First-principles data

1. barium hexafluorostannate (BaSnF6) [R-3, #148], bismuth at the tin position, 1-in-4 replacement: PBEsol lattice parameter along the a axis 6.321 angstrom, lattice constant c 15.95 angstrom, average distance from the dopant site to its 6 nearest neighbors 2.137 angstrom, relative change in volume per atom 4.826 %
2. Ag2GeS3(100) [Cmc21, #36], 5.8-Å-thick slab: PBEsol computed E_g 1.50 eV [lab value: bulk Ag2GeS3 (Cmc21): band gap 1.98 eV (optical absorption edge)]
3. Na2Au(100) [I4/mcm, #140], 7.4-Å-thick slab: r2SCAN+SOC vacuum work function 2.52 eV
4. rock-salt titanium carbide(110), 15.3-Å-thick slab: MEAM (force field) γ_surf 3.74 J m-2 [lab value: TiC (Fm-3m): mean surface energy 1.19 J/m² (polycrystal)]